DFT results

orthorhombic C<sub>2</sub>SiW (space group Pmn2<sub>1</sub>) ((010) in-plane biaxial strain of +2.25%) was studied in WC, where its mean density of states in a window of roughly ±0.2 eV centred on E<sub>F</sub> equals 0.454 states/eV per atom. Within GFN1-xTB (tight binding), trigonal ordered In<sub>0.5</sub>Ga<sub>0.5</sub>P (space group P3m1) ((0001) in-plane biaxial strain of +0.8%) is found to have a strain energy E<sub>s</sub> of 1.304 meV per atom and an average of the two in-plane principal stresses (tension taken as positive) of 1.106 GPa. Within DFT (PBE), orthorhombic BaO<sub>9</sub>Sr<sub>2</sub>Ta<sub>3</sub> (space group Cmmm) is found to have an average volume per atom of 13.6 Å3/atom. HfTlAlP2 (space group P-4m2) (on the lattice of HfTlAlAs2) was studied in DFT (PBEsol) (remark: doubtful: the k-mesh, or the interpolation on it, may be too coarse), where its mean density of states in a window of roughly ±0.2 eV centred on E<sub>F</sub> equals 0.698 states/eV per atom. Within DFT (LDA), tetragonal B<sub>2</sub>Fe<sub>4</sub>MnP (space group I4/mcm) ((100) in-plane biaxial strain of -4.5%) is found to have a mean density of states in a window of roughly ±0.4 eV centred on E<sub>F</sub> of 1.100 states/eV per atom, a spin polarisation of the electronic states near the Fermi level of -8.93 % and a maximum local spin moment of 1.378 μB. Within DFT (PBE), trigonal ordered Ga<sub>0.5</sub>Al<sub>0.5</sub>N (space group P3m1) is found to have a cell parameter a of 3.172 Å, a c-axis lattice parameter of 5.143 Å, a calculated density of 4.623 g/cc, a mean nearest-neighbor separation of 1.922 Å, a smallest first-neighbour distance of gallium of 1.951 Å and a first-shell Ga bond distance (max.) of 1.984 Å. orthorhombic N<sub>2</sub>OSi<sub>2</sub> (space group Cmc2<sub>1</sub>) was studied in PBE+D3, where its calculated bandgap equals 5.06 eV. CdNi2O4 (space group I41/amd) was studied in DFT (PBEsol), where its formation energy from the elements equals -0.91 eV atom⁻¹. Within DFT (PBEsol), half-Heusler IrMnSb (ε_[001] = -1.2%, uniaxial) is found to have a calculated density of 11.21 g/cc, a mean nearest-neighbor separation of 2.609 Å, a smallest first-neighbour distance of antimony of 2.609 Å, a first-shell Sb bond distance (max.) of 2.609 Å and an average Poisson strain of 0.468 %. Within MACE-MPA-0 (machine-learned potential), orthorhombic CoFePt<sub>2</sub> (space group Cmmm) is found to have an average volume per atom of 13.8 Å3/atom. Within SevenNet-l3i5 (machine-learned potential), cubic NbW<sub>3</sub> (space group Fm-3m) is found to have a G<sub>VRH</sub> of 72.85 GPa, an E<sub>Hill</sub> of 202.5 GPa, an elastic stiffness c11 of 389.7 GPa, an elastic stiffness c12 of 264.2 GPa, an elastic stiffness c44 of 80.49 GPa and a ν (Hill average) of 0.390. InAlB2N4 (space group P3m1) was studied in PET-OMat-S (machine-learned potential), where its G<sub>VRH</sub> equals 49.36 GPa, its E<sub>Hill</sub> equals 137.2 GPa, its elastic stiffness c11 equals 242.0 GPa, its elastic stiffness c12 equals 218.8 GPa, its elastic stiffness c13 equals 97.53 GPa and its elastic stiffness c33 equals 599.1 GPa. YPbPI2 (space group P-6m2) was studied in hybrid DFT (HSE06), where its calculated bandgap equals 1.35 eV. tetragonal BaMnPb<sub>2</sub> (space group I4/mmm) was studied in DFT (PBEsol), where its average volume per atom equals 31.0 Å3/atom. GaAlAsP (space group Cm) (+3% uniaxial strain along [100], other dimensions held) was studied in GFN1-xTB (tight binding), where its strain energy E<sub>s</sub> equals 6.732 meV per atom and its tension-positive uniaxial stress equals 3.125 GPa. Within PBE+D2, rhombohedral ClHNa<sub>2</sub> (space group R-3m) (remark: without LO-TO splitting) is found to have a highest phonon wavenumber at q = 0 (without LO–TO splitting) of 750 cm⁻¹. Cs2SnCdI6 (space group P4/m) (+1.5% biaxial strain in the (100) plane, other dimensions held) was studied in DFT (PBEsol), where its calculated bandgap equals 0.68 eV. Within MACE-MPA-0 (machine-learned potential), orthorhombic N<sub>8</sub>Sn<sub>6</sub>Sr (space group Imm2) (remark: without LO-TO splitting) is found to have a highest phonon wavenumber at q = 0 (without LO–TO splitting) of 729 cm⁻¹. Within DFT (PBEsol), Mn<sub>2</sub>Ta Laves phase (remark: doubtful) is found to have a maximum local spin moment of 0.209 μB. Within PBE+D3(BJ), monoclinic Pt<sub>3</sub>Se<sub>8</sub>Ta (space group P2/m) (+3.6% biaxial strain in (100), no Poisson relaxation) is found to have a strain energy E<sub>s</sub> of 27.84 meV per atom and an average of the two in-plane principal stresses (tension taken as positive) of 5.572 GPa. Within PET-OMat-S (machine-learned potential), rhombohedral AuBiSe<sub>2</sub> (space group R-3m) is found to have a formation energy from the elements of -0.12 eV atom⁻¹. W2SeTe3 (space group P-6m2) (P3m1 order with 15% unlike pairs) was studied in r2SCAN+rVV10, where its formation energy from the elements equals -0.19 eV atom⁻¹. cubic MnV (space group Pm-3m) was studied in DFT (LDA), where its mean density of states in a window of roughly ±0.2 eV centred on E<sub>F</sub> equals 0.372 states/eV per atom and its average electron speed at the Fermi level equals 5.061 10⁵ m/s. rhombohedral GeS (space group R3m) was studied in HSE06+SOC, where its calculated E<sub>g</sub>^dir equals 0.724 eV. As measured, GeS (Pnma) has a smallest direct gap of 1.6 eV (single crystal, room-temperature absorption).